Crystal; Space group; System; lab value; Method; Remark; Result
ordered Cd0.5Mg0.5Te; P3m1; -; -; DFT (PBE); -; "lattice constant a 4.643 Å; lattice constant c 7.577 Å"
TiVSi4; F222; -; -; PET-OMat-S (machine-learned potential); -; energy of formation -0.52 eV per atom
Ti2FeCo2Ga; Cmcm; -; -; r2SCAN meta-GGA; doubtful; calculated band gap 0.00 eV
NaZnP; P4/nmm; (100) facet, slab thickness = 8.0 Å; -; DFT (PBEsol); -; surface energy 0.60 J/m²
Cu3TaSe2S2; Cmm2; -; -; PET-OMat-S (machine-learned potential); -; energy of mixing from Cu3TaS4 and Cu3TaSe4 in the P-43m structure -2.871 meV/atom
cubic BaSnO3; Pm-3m; -; electronic permittivity = 3.39 (cubic perovskite, single crystal), refractive index = 1.94 (cubic perovskite, single crystal, at 1000 nm); DFT-LDA; doubtful; "mean electronic relative permittivity 4.819; long-wavelength refractive index (mean over directions) 2.195"
NaInSe2; R-3m; substitutional arsenic impurity at the selenium site, 1-in-14 replacement; -; RPBE; -; "net spin moment of the cell 1 μB; largest spin moment on one atom 0.296 μB"
TiTaRu2; P4/mmm; (110) facet, slab thickness = 8.8 Å; -; LDA (VWN); doubtful: it includes the strain energy of another functional's geometry; surface energy 2.69 J/m²
cubic ruthenium ditelluride; -; -; band gap = 0.39 eV (single crystal, optical absorption); DFT (PBEsol); -; calculated band gap 0.00 eV
wurtzite gallium antimonide; P63mc; (11-20) facet, slab thickness = 12.8 Å; GaSb (P63mc): band gap = 0.84 eV (nanostructure, monochromated valence EELS onset); r2SCAN meta-GGA; -; calculated smallest direct gap 1.168 eV
CuInSe2; R3m; Ge substituting for In, 1 in 7; -; DFT (PBEsol); -; "lattice constant a 4.069 Å; lattice constant c 20.04 Å; mean distance from the doped site to its 4 nearest neighbours 2.673 Å; change in volume per atom -0.069 %"
RuMo2IrSi8; Cmmm; -; -; DFT (PBE); -; density of states within about 0.4 eV of the Fermi level 0.410 states/eV per atom
demicheleite-(I) (bismuth sulfide iodide); -; -; a = 8.513, b = 4.176, c = 10.262 Å (powder X-ray diffraction, on the paper's own axes), density = 6.75 g/cm³ (paraelectric phase I, X-ray density); r2SCAN meta-GGA; -; "lattice constant a 8.775 Å; lattice constant b 4.197 Å; lattice constant c 10.67 Å; density 6.217 g/cm³; mean distance to the nearest neighbour 2.796 Å; shortest distance between two atoms 2.588 Å"
Y4Al2SnPbSi4; P-1; -; -; PW91; -; density of states within about 0.4 eV of the Fermi level 0.414 states/eV per atom
L12 TiPt3; -; (111) facet, slab thickness = 11.3 Å; -; r2SCAN meta-GGA; -; surface energy 1.88 J/m²
TaMoCN; P-6m2; O substituting for N, 1 in 8; -; DFT (PBEsol); -; density of states within about 0.4 eV of the Fermi level 0.486 states/eV per atom
ScAlO3 (scandium aluminate); R3c; -; -; DFT (PBEsol); -; energy of formation -3.32 eV per atom
Janus PtSSe; -; neutral sulfur self-interstitial, supercell size: 27 atoms; -; PBE+D3(BJ); -; largest shift of a host atom 1.642 Å
IrInBi; F-43m; (110) facet, slab thickness = 11.4 Å; -; DFT (PBE); -; work function 4.31 eV
PdPtGeSi; Cm; -; -; DFT-LDA; -; "density of states within about 0.4 eV of the Fermi level 0.265 states/eV per atom; energy of mixing from Pd2GeSi and Pt2GeSi in the Cm structure -14.97 meV/atom"
ordered Ga0.5Al0.5N; -; thin film exposing the (11-20) face, approximately 8 Å thick, with In on the outermost Ga sites; -; r2SCAN+rVV10; -; electron affinity 3.80 eV
RhCo; R-3m; neutral Co vacancy, 32-atom cell, Rh-rich; -; SevenNet-0 (machine-learned potential); -; defect formation energy 1.15 eV
Ge2Si3; C2/m; (001) surface, 16.0 Å film, hydrogen-capped; -; DFT (PBEsol); -; electron affinity 3.83 eV
ScInAlBP4; Cm; -; -; r2SCAN meta-GGA; -; volume 18.8 Å³ per atom
W2MoSi6; C2/m; (001) facet, slab thickness = 4.5 Å; -; WC; doubtful: it includes the strain energy of another functional's geometry; surface energy 2.69 J/m²
rutile-type silicon dioxide; -; -; formation enthalpy = -874.4 kJ/mol (stishovite, 298 K); r2SCAN meta-GGA; -; energy of formation -2.92 eV per atom
WSSe; R3m; 2D sheet, 1 monolayer; -; PBE+D3(BJ); -; cleavage energy 0.59 J/m²
Fe3NiO4; Pm-3m; -; -; SevenNet-l3i5 (machine-learned potential); -; bulk modulus 138 GPa
LaCoSi; P4/nmm; (100) facet, slab thickness = 4.0 Å; -; DFT (PBEsol); -; ionization potential 3.07 eV
HfSnSe2Te2; Pm; sheet, 1 layer; -; PBE+D3(BJ); -; cleavage energy 0.35 J/m²
WMoS2Se2; Pm; -; -; SevenNet-l3i5+D3(BJ) (machine-learned potential); -; "shear modulus (Hill average) 22.49 GPa; Young's modulus (Hill average) 59.41 GPa; Poisson's ratio (Hill average) 0.321"
HfSn3O8; Cmmm; substitutional aluminum impurity at the tin site (site 1 of 2), 1-in-6 replacement; -; r2SCAN meta-GGA; doubtful: the moment doesn't fit the electron count, so bands are partly filled on this k-mesh; "net spin moment of the cell 0.875 μB; largest spin moment on one atom 0.129 μB"